How well do first-principles methods describe C14H10MnN6Ni (C2/m)?

Volume: calculated: r2SCAN+rVV10 11.58 Å³/atom | experiment: 12.48 Å³/atom (153 K, diffraction)